Computed values

rVV10 predicts that Al7As2Sb5 (space group R3m) (+1% axial strain in the [11-20] direction) has a calculated smallest valence-to-conduction band gap at the same k-point of 0.242 eV.

r2SCAN+SOC gives K3InBr4 (space group I4/mmm) a calculated smallest valence-to-conduction band gap at the same k-point of 2.654 eV.

PBEsol gives Mg2Hg4Se5S (space group Cm) (+1.5% biaxial strain in the (100) plane, other dimensions held) a calculated smallest valence-to-conduction band gap at the same k-point of 0.173 eV.

r2SCANh gives CuGa3P2Te2 (space group P-4m2) (in the unit cell of CuGa3P2Se2) a calculated smallest valence-to-conduction band gap at the same k-point of 1.040 eV.

r²SCAN gives Au2InGaO4 (space group P-6m2) (remark: doubtful: the gap is so narrow that the bands may be crossed or inverted) a calculated smallest valence-to-conduction band gap at the same k-point of 1.484 eV.

r2SCAN0+SOC gives Ba4As2BrI (space group R-3m) a calculated smallest valence-to-conduction band gap at the same k-point of 2.641 eV.

r²SCAN gives Sr3AsClBr2 (space group P4/mmm) a calculated smallest valence-to-conduction band gap at the same k-point of 1.880 eV.

PBEsol predicts that CdZnS2 (space group P-4m2) (-0.8% uniaxial strain along [001]) has a calculated smallest valence-to-conduction band gap at the same k-point of 1.370 eV.

DSH gives Mg2Zn2SeS3 (space group C2) a calculated smallest valence-to-conduction band gap at the same k-point of 4.381 eV.

HSE06 predicts that SrCaNI (space group P-3m1) (-0.5% biaxial strain parallel to (0001)) has a calculated smallest valence-to-conduction band gap at the same k-point of 3.122 eV.

PBE0 predicts that Mg4ZnSe5 (space group R-3m) has a calculated smallest valence-to-conduction band gap at the same k-point of 3.041 eV.

RS-DDH predicts that Ba2WO5 (space group Pnma) ([100] axis strained by +3.6%, remaining dimensions unchanged) has a calculated smallest valence-to-conduction band gap at the same k-point of 5.053 eV. Experiment gives unstrained Ba2WO5 (Pnma) a band gap of 3.9 eV (powder, UV-vis diffuse reflectance).

PBEsol+D3(BJ) predicts that Ba3Cd3SbAs2H3 (space group R3) has a calculated smallest valence-to-conduction band gap at the same k-point of 1.040 eV.

HSE06 predicts that BiSbIn2O6 (space group Pmn21) (+2% axial strain in the [001] direction) has a calculated smallest valence-to-conduction band gap at the same k-point of 3.140 eV.

HSE06+D3(BJ) predicts that BiSbOS2 (space group P4/nmm) has a calculated smallest valence-to-conduction band gap at the same k-point of 0.507 eV.

HSE06 predicts that In2HfO5 (space group Cmcm) has a calculated smallest valence-to-conduction band gap at the same k-point of 4.163 eV and a hole conductivity effective mass (directional harmonic mean) of 1.401 m_0.

TM predicts that Sn2Ge3SeTe4 (space group R3m) (-1.6% biaxial strain parallel to (11-20)) has a calculated smallest valence-to-conduction band gap at the same k-point of 0.391 eV.

rev-vdW-DF2 predicts that Cd4ZnSe5 (space group I-4m2) has a calculated smallest valence-to-conduction band gap at the same k-point of 0.424 eV.

GW (G₀W₀@r2SCAN) gives CO2 (space group R-3m) (at 3 GPa) a calculated smallest valence-to-conduction band gap at the same k-point of 11.94 eV.

HSEsol gives perovskite lanthanum lutetium oxide (-2% axial strain in the [100] direction) a calculated smallest valence-to-conduction band gap at the same k-point of 6.203 eV. As measured, unstrained LaLuO3 (perovskite, Pnma) has an optical gap of 5.6 eV.

HSE06 gives Li2SnSSe2 (space group Imm2) a calculated smallest valence-to-conduction band gap at the same k-point of 1.837 eV.

HSE06 gives AgLi2PS4 (space group I-42m) (+2.25% [100]/[001] shear strain) a calculated smallest valence-to-conduction band gap at the same k-point of 3.795 eV, a strain-induced change in total energy of 0.620 meV/atom and a τ_shear of 0.442 GPa.

PBE0 predicts that CdHg3Te4 (space group Pmm2) has a calculated smallest valence-to-conduction band gap at the same k-point of 0.823 eV.

PBEsol gives GaAl7N8 (space group Cmmm) a calculated smallest valence-to-conduction band gap at the same k-point of 3.763 eV.